Computed values

compound & symmetry & case & theory & remark & result & measured \\
\hline
ordered Ta0.5Nb0.5Al3 & #65 & - & PBEsol & - & E_f -0.4 eV per atom & - \\
potassium tin arsenide (KSnAs) & #186 & - & PBEsol+D3(BJ) & - & E_f -0.4 eV per atom & - \\
Tc & Fm-3m & - & SevenNet-l3i5 (machine-learned potential) & - & incompressibility 294 GPa & Tc (P63/mmc): bulk modulus = 288 GPa (X-ray diffraction in a diamond anvil cell to 67 GPa) \\
NiRhAl2 intermetallic & #123 & - & PBEsol & - & elastic stiffness c13 160.9 GPa; elastic stiffness c33 246.2 GPa; elastic stiffness c44 122.9 GPa; polycrystalline Poisson's ratio ν (Hill average) 0.304; polycrystalline longitudinal sound velocity 6.521 km/s; vt (polycrystal) 3.460 km/s & - \\
marcasite-type OsP2 & - & - & PBEsol & - & computed minimum direct band gap 1.114 eV & - \\
tantalum aluminum nitride (TaAlN2) & #156 & - & MACE-MPA-0 (machine-learned potential) & - & lowest zone-center optical phonon frequency (negative if imaginary) 158.7 cm-1 & - \\
HfTi3H8 & I4/mmm & - & PBEsol & - & E_f -0.6 eV per atom & - \\
AlInNSb & #160 & - & r²SCAN & - & E_f -0.1 eV per atom & - \\
ordered BaTe0.5Se0.5 & #123 & - & PBEsol & - & VRH shear modulus G 19.98 GPa; polycrystalline Young's modulus (Hill) 50.48 GPa; max. Γ phonon freq. (computed cell) 123.6 cm-1; BaSe–BaTe mixing energy (Fm-3m endmembers as reference) 35.43 meV atom⁻¹; polycrystalline Poisson's ratio ν (Hill average) 0.263; polycrystalline longitudinal sound velocity 3.469 km/s & - \\
Al3BN2P2 & P-4m2 & - & PBEsol & - & elastic stiffness c33 211.9 GPa; elastic stiffness c44 121.6 GPa; polycrystalline Poisson's ratio ν (Hill average) 0.246; HV (empirical estimate) 14.02 GPa; polycrystalline longitudinal sound velocity 9.688 km/s; vt (polycrystal) 5.623 km/s & - \\
cubic Laves phase LaPt2 & - & - & r²SCAN & - & electronic DOS in a window of about ±0.2 eV centered on the Fermi energy 0.357 states/eV per atom & - \\
fcc Pd & - & at a pressure of 20 GPa & PBEsol & - & λep 0.300; mean free path of electrons at room temperature 9.509 nm & - \\
layered LiCoO2 & R-3m & at 1.5 GPa & PBE+U & - & atomic volume 8 Å³ per atom & LiCoO2 (R-3m) at ambient pressure: volume = 8.04 Å³/atom (298 K, diffraction) \\
rock-salt VC & Fm-3m & - & r²SCAN & - & atomic volume 9 Å³ per atom & volume = 9.14 Å³/atom (diffraction) \\
ordered AlSb0.5As0.5 & #115 & - & PET-OMAD-S (machine-learned potential) & - & incompressibility 58 GPa & - \\
GaB2N2P & I-4m2 & +3.6% biaxial strain in the (001) plane & LDA & - & me* 0.41 m0 & - \\
tantalum niobium nitride (TaNbN) & #129 & - & r²SCAN & - & elastic stiffness c33 401.4 GPa; elastic stiffness c44 90.91 GPa; Drude plasma energy ħω_p averaged over directions 5.452 eV; intraband plasma frequency ωp (E ∥ ab) 6.402 eV; c-axis unscreened plasma energy 2.679 eV; direction-averaged ρλ 9.668 10⁻¹⁶ Ω m² & - \\
zincblende InP & - & - & PBEsol & - & atomic volume 25 Å³ per atom & volume = 25.41 Å³/atom (diffraction) \\
copper indium gallium oxide (Cu2InGaO4) & #166 & - & PBEsol & without LO-TO splitting & highest Γ-point phonon frequency 724 cm-1 & - \\
sodium lithium fluoride (Na2LiF3) & #71 & - & PBEsol & - & average distance between Na and its 6 nearest neighbours 2.265 Å & - \\
cubic TaC & - & at a pressure of 12 GPa & PBEsol & without LO-TO splitting & highest Γ-point phonon frequency 598 cm-1 & - \\
Ti3RuOs2 intermetallic & #164 & - & optB88-vdW & - & E_f -0.7 eV per atom & - \\
α-Li2O & - & at a pressure of 5 GPa & PBEsol & - & VRH shear modulus G 81.03 GPa; polycrystalline Young's modulus (Hill) 192.8 GPa; elastic stiffness c11 234.7 GPa; elastic stiffness c12 37.82 GPa; elastic stiffness c44 71.11 GPa & Li2O (Fm-3m) at ambient pressure: Young's modulus = 140 GPa (ceramic), C11 = 202 GPa (300 K, inelastic neutron scattering), C12 = 21.5 GPa (300 K, inelastic neutron scattering), C44 = 59 GPa (300 K, inelastic neutron scattering) \\
calcite CaCO3 & R-3c & -1.5% uniaxial strain along [0001] & PET-OMAD-S (machine-learned potential) & - & E_strain 0.479 meV atom⁻¹; uniaxial tensile stress (negative in compression) -0.796 GPa & - \\